Simulation summary

Th2S3-type dititanium trioxide (Pnma, orthorhombic) | r²SCAN, at 300 K with vibrations | equilibrium volume at 300 K (r2SCAN + phonons) 9.10 Å³/atom [experiment: Ti2O3 (R-3c): volume 10.44 Å³/atom (diffraction)]